DFT results

Calculations on HfTaSe<sub>4</sub> [P-3m1] with r2SCAN+D3(BJ) yield a V/N of 23.5 Å³/atom.

Calculations on AuRhS<sub>2</sub> [P6<sub>3</sub>/mmc] with SevenNet-0 (machine-learned potential) yield a V/N of 20.3 Å³/atom.

With vdW-DF3-opt1, we obtain for ordered Cd<sub>0.25</sub>Zn<sub>0.75</sub>Te [I-42m] a V/N of 29.3 Å³/atom.

With MACE-MPA-0 (machine-learned potential), we obtain for SnGe3C [Imm2] a V/N of 19.2 Å³/atom.

With DFT-PBEsol, we obtain for Ir3Co5 [Pmm2] a V/N of 11.8 Å³/atom.

With r2SCAN+rVV10, we obtain for LiZrCoPb [P4222] a V/N of 16.6 Å³/atom.

With DFT-r2SCAN, we obtain for Ti<sub>4</sub>CrMoNi<sub>2</sub> [P4/mmm] a V/N of 14.1 Å³/atom.

With WC, we obtain for Cs2AuRhF6 [Fm-3m] a V/N of 16.9 Å³/atom.

Calculations on FeNiAu<sub>2</sub> [P4mm] with PET-OMat-S (machine-learned potential) yield a V/N of 14.7 Å³/atom.

With r2SCAN+SOC, we obtain for K<sub>4</sub>Zn<sub>4</sub>As<sub>2</sub>BiSb [I4mm] a V/N of 27.0 Å³/atom.

Calculations on moganite (silica) [C2/c] ((010) biaxial strain, ε = -1.6%) with non-SCC DFTB (tight binding) yield a V/N of 12.1 Å³/atom. When unstrained SiO2 (C2/c) is measured, the volume is 12.67 Å³/atom (298 K, diffraction).

With optB88-vdW, we obtain for Cd<sub>3</sub>SbI<sub>3</sub> [Pm] a V/N of 40.4 Å³/atom.